Computed values

According to PBE, tetragonal AlIn2As3 (I-4m2) (remark: without LO-TO splitting) has a highest zone-center phonon frequency of 333 cm⁻¹.
According to PBE, hexagonal TaB2 (under biaxial strain of -0.75% in the (0001) plane) (remark: without LO-TO splitting) has a highest zone-center phonon frequency of 825 cm⁻¹.
According to r²SCAN, tetragonal LaB2 (I4/mmm) (remark: without LO-TO splitting) has a highest zone-center phonon frequency of 1121 cm⁻¹.
According to r²SCAN, tetragonal Al3Ag (P4/mmm) (with the lattice vectors of CuAl3) (remark: without LO-TO splitting) has a highest zone-center phonon frequency of 376 cm⁻¹.
According to SevenNet-l3i5 (machine-learned potential), NiAs-type NiTe (remark: without LO-TO splitting) has a highest zone-center phonon frequency of 228 cm⁻¹.
In the lab, GaInP2 (alloy, F-43m) shows a highest zone-centre phonon of 372 cm⁻¹ (infrared transmission). According to MACE-MPA-0 (machine-learned potential), trigonal GaInP2 (P3m1) (remark: without LO-TO splitting) has a highest zone-center phonon frequency of 352 cm⁻¹.
At the SevenNet-l3i5 (machine-learned potential) level, Cr6RuPdN2 (P4/mmm) (remark: without LO-TO splitting) shows a highest zone-center phonon frequency of 912 cm⁻¹.
At the MACE-MPA-0 (machine-learned potential) level, orthorhombic TiMoHfO6 (Imm2) (remark: without LO-TO splitting) shows a highest zone-center phonon frequency of 629 cm⁻¹.